* trigonal Fe$_3$NiLi$_2$F$_{12}$ (P321, No. 150): r2SCAN+U volume per atom 11.0 Å3/atom
* monoclinic CaBa$_2$PoO$_6$ (C2/m, No. 12): r2SCANh volume per atom 15.7 Å3/atom
* monoclinic AuCuBr$_4$ (C2, No. 5): r2SCAN+D4 volume per atom 29.8 Å3/atom
* calcite-type iron borate: PBE+U volume per atom 9.3 Å3/atom; vs lab value: volume 8.95 Å³/atom (diffraction)
* monoclinic AlGa$_3$ (Cm, No. 8): r2SCAN meta-GGA volume per atom 19.3 Å3/atom
* monoclinic Hg$_3$Tl$_2$Te$_4$ (C2/c, No. 15): r2SCAN meta-GGA volume per atom 34.0 Å3/atom; vs lab value: volume 31.42 Å³/atom (293 K, diffraction)
* monoclinic CrLi$_4$O$_2$F$_3$ (P2$_1$/m, No. 11): r2SCAN+rVV10 volume per atom 8.2 Å3/atom
* monoclinic Cu$_2$Li$_3$O$_4$ (C2/m, No. 12): r2SCAN meta-GGA volume per atom 9.7 Å3/atom; vs lab value: volume 9.74 Å³/atom (diffraction)
* GdPd2Al3 (P6/mmm): DFT (PBE) volume per atom 18.0 Å3/atom; vs lab value: volume 17.60 Å³/atom (diffraction)
* trigonal dicalcium nitride (P$\bar{3}$m1, No. 164): r2SCAN+rVV10 volume per atom 23.8 Å3/atom; vs lab value: Ca2N (R-3m): volume 24.02 Å³/atom (298 K, diffraction)
* tetragonal Pd$_2$Ac (I4$_1$/amd, No. 141): r2SCAN meta-GGA volume per atom 24.5 Å3/atom
* tetragonal HgAu$_2$Mg$_3$ (P4/mmm, No. 123): r2SCAN meta-GGA volume per atom 18.5 Å3/atom